According to SevenNet-l3i5 (machine-learned potential), Co3Cu in P4/mmm has a cell volume per atom of 11 Å^3/atom. At the HSE level, ZnNiAgLa in #160 shows a cell volume per atom of 21 Å^3/atom. According to PET-MAD-S 1.6 (machine-learned potential), Mg3ZnO4 in P4/mmm (-3% uniaxial strain along [100]) has a cell volume per atom of 9 Å^3/atom. According to r²SCAN, KLuTe2 in R-3m has a cell volume per atom of 34 Å^3/atom. According to HSE, Au2Ti3Ta in #38 has a cell volume per atom of 17 Å^3/atom. According to r²SCAN, AlCo2Si in #225 ((110)-plane biaxial strain: +1.6%) has a cell volume per atom of 11 Å^3/atom. According to SevenNet-l3i5 (machine-learned potential), MnTi3Mo2 in #166 has a cell volume per atom of 15 Å^3/atom. According to r²SCAN, orthorhombic MgGeN2 in Pna21 has a cell volume per atom of 12 Å^3/atom. According to LDA, Nb2Ba2O7 in #12 has a cell volume per atom of 19 Å^3/atom. According to OFR2, Al3Rh2Nb in #123 ((001)-plane biaxial strain: -2%) has a cell volume per atom of 14 Å^3/atom. According to r²SCAN, NbMnRuIr in F-43m has a cell volume per atom of 15 Å^3/atom. According to GGA-PBEsol, ScYNa2Te4 in #10 has a cell volume per atom of 29 Å^3/atom. According to LDA, GaIn2Zr in #139 (at a pressure of 0.5 GPa) has a cell volume per atom of 19 Å^3/atom. At the PET-OMat-S (machine-learned potential) level, NiPdCaP2 in #119 (+1.2% [001] uniaxial strain) shows a cell volume per atom of 16 Å^3/atom. At the r²SCAN level, PtHfSi in #189 shows a cell volume per atom of 16 Å^3/atom. Measurements on PtHfSi (Pnma) find a volume of 15.91 Å³/atom (diffraction). According to r²SCAN, SnZn2SiN4 in #82 ((001)-plane biaxial strain: +1%) has a cell volume per atom of 12 Å^3/atom.